Computed values

compound & symmetry & case & functional & atomic volume [A^3/atom] & experiment \\
\hline
Ti3Nb6Se & Cmcm, no. 63 & - & r²SCAN+rVV10 & 17 & - \\
LiCr3O8 & R3, no. 146 & - & DFT (r2SCAN) & 12 & - \\
phase III nitrate of potash & - & - & DFT (PBE) & 17 & volume 15.92 Å³/atom (diffraction) \\
K2NaMnP2 & Ibam, no. 72 & - & DFT (PBE) & 25 & - \\
NaNiFeO3 & P2_1/m, no. 11 & - & r²SCAN+U & 10 & - \\
Y2ReC2 & Pnma, no. 62 & - & DFT (r2SCAN) & 17 & - \\
Zr5RuSb3 & P6_3/mcm, no. 193 & - & r²SCAN+rVV10 & 21 & - \\
NH3S2Cl2 & P1 & - & r²SCAN+D4 & 17 & - \\
TiCoBi & F-43m, no. 216 & - & r²SCAN+rVV10 & 18 & - \\
ZrPdSi & Pnma, no. 62 & - & DFT (PBE) & 17 & - \\
BeB2Se4 & I-42m & - & DFT (r2SCAN) & 17 & - \\
BeSnO3 & R-3c, no. 167 & - & DFT (PBE) & 10 & - \\
Li5Ta2S7 & Cm, no. 8 & treated as non-magnetic & DFT (r2SCAN) & 18 & - \\
MnSn & P4/mmm, no. 123 & - & DFT (r2SCAN) & 20 & - \\
Be4In3Al5S16 & R-3m, no. 166 & - & DFT (r2SCAN) & 18 & - \\
CePtSi2 & Cmcm, no. 63 & - & DFT (r2SCAN) & 19 & volume 18.99 Å³/atom (diffraction) \\
KFePO4 & Pmn2_1, no. 31 & - & r²SCAN+U+rVV10 & 15 & - \\
PdF2 (palladium difluoride) & P2_1/c, no. 14 & - & DFT (r2SCAN) & 13 & PdF2 (P42/mnm): volume 13.87 Å³/atom (diffraction) \\
Rb2AsTe3 & C2/m & - & r²SCAN+rVV10 & 45 & - \\
K3TaTe4 & Cmc21 & - & DFT (PBE) & 41 & - \\
ScTaN2 & R-3m, no. 166 & treated as non-magnetic & DFT (r2SCAN) & 11 & - \\
KFeCr2O8 & C2/m, no. 12 & - & r²SCAN+U & 15 & - \\
Zr2TiSi6 & Cmcm, no. 63 & - & DFT (PBE) & 16 & - \\
VP2O7 & P2_1/c, no. 14 & - & r²SCAN+U & 11 & VP2O7 (P21): volume 12.38 Å³/atom (diffraction) \\